First-principles data

## Hf2S (P63/mmc), +2.4% uniaxial strain along [11-20], other dimensions held
r2SCAN meta-GGA results
lowest Γ-point phonon frequency excluding acoustic modes (imaginary reported as negative): 76.66 1/cm

## AlB2-type TiB2
r2SCAN meta-GGA results
cell volume per atom: 8.5 A^3/atom
measured: volume 8.55 Å³/atom (diffraction)

## Ca4As2HI (R-3m)
r²SCAN+SOC results
CBM effective mass: 0.59 mₑ

## Nb2Ru (P-3m1), at 6 GPa
DFT (PBEsol) results
cell volume per atom: 15.6 A^3/atom

## ScHfC2 (P6_3/mmc)
MACE-MPA-0 (machine-learned potential) results
remark: without LO-TO splitting
highest optical phonon frequency at Γ: 624 1/cm

## LaHI2 (P6_3/mmc)
rVV10 results
m_h* (harmonic average over directions): 5.923 mₑ
G_Hill: 15.75 GPa
polycrystalline Young's modulus (Hill): 39.43 GPa
c11: 68.68 GPa
c12: 18.47 GPa

## MgZn2Sn2Se5 (R3m)
r2SCAN meta-GGA results
theoretical density: 5.831 g/cm3
average distance from each atom to its closest neighbor: 2.778 Å
cell parameter a: 3.963 Å
unit-cell edge length c: 49.45 Å
mean bond length between the Zn site and its 6 nearest neighbours: 2.722 Å

## ordered TiSi0.75Ge0.25 (Cmmm)
PET-MAD-S 1.6 (machine-learned potential) results
B_0: 130 GPa

## ordered SiTe0.5S1.5 (C2)
PET-OMAD-S (machine-learned potential) results
Debye temperature Θ_D from the average sound velocity: 250.6 K

## ordered Mg0.5Hg0.5S0.5Se0.25Te0.25 (Cm)
DFT (PBEsol) results
remark: doubtful: the gap is so narrow that the bands may be crossed or inverted
calculated band gap: 0.12 eV

## TiNiSi-type TiPtGe
DFT-LDA results
calculated band gap: 0.00 eV

## Sr2Mg4Bi3Sb (Amm2)
r2SCAN meta-GGA results
formation energy from the elements: -0.70 eV/atom